{"formula": "Al5W", "sg": "P6322", "xc": "PET-MAD-S 1.6 (machine-learned potential)", "cell volume per atom [A^3/atom]": 15.1}
{"formula": "H7ReSr3", "sg": "P63/mmc", "case": "+1.5% uniaxial strain along [0001]", "xc": "MACE-MPA-0 (machine-learned potential)", "cell volume per atom [A^3/atom]": 15.5}
{"formula": "KBe2BO3F2", "sg": "R32", "case": "at 15 GPa", "experiment": "KBe2BO3F2 (R32) at ambient pressure: volume = 11.78 Å³/atom (diffraction)", "xc": "r2SCAN meta-GGA", "cell volume per atom [A^3/atom]": 8.5}
{"formula": "tetragonal As2BaFe2", "case": "+3% uniaxial strain along [110]", "experiment": "unstrained As2BaFe2 (I4/mmm): volume = 20.43 Å³/atom (293 K, diffraction)", "xc": "PET-OMat-S (machine-learned potential)", "cell volume per atom [A^3/atom]": 20.4}
{"formula": "Cd3B2Pb3C2", "sg": "P-6m2", "xc": "PET-MAD-S 1.6 (machine-learned potential)", "cell volume per atom [A^3/atom]": 19.4}
{"formula": "HfN4NbZr2", "sg": "R3m", "case": "+1.5% uniaxial strain along [0001]", "xc": "MACE-MPA-0 (machine-learned potential)", "cell volume per atom [A^3/atom]": 11.8}
{"formula": "Mn2Ti Laves phase", "experiment": "volume = 13.38 Å³/atom (diffraction)", "xc": "r2SCAN meta-GGA", "cell volume per atom [A^3/atom]": 12.3}
{"formula": "AsIn2Sb", "sg": "Pmm2", "xc": "SevenNet-0+D3(BJ) (machine-learned potential)", "cell volume per atom [A^3/atom]": 31.6}
{"formula": "CaPt5", "sg": "P6/mmm", "xc": "PET-OMat-S (machine-learned potential)", "cell volume per atom [A^3/atom]": 18.6}
{"formula": "Be2Hg2S3Se", "sg": "P3m1", "xc": "DFT (PBE)", "cell volume per atom [A^3/atom]": 21.0}
{"formula": "RbMnTe2", "sg": "I-4m2", "case": "+1.5% biaxial strain in the (001) plane", "xc": "DFT (PBEsol)", "cell volume per atom [A^3/atom]": 33.1}
{"formula": "HfO8W3", "sg": "C2/m", "xc": "DFT (PBE)", "cell volume per atom [A^3/atom]": 11.7}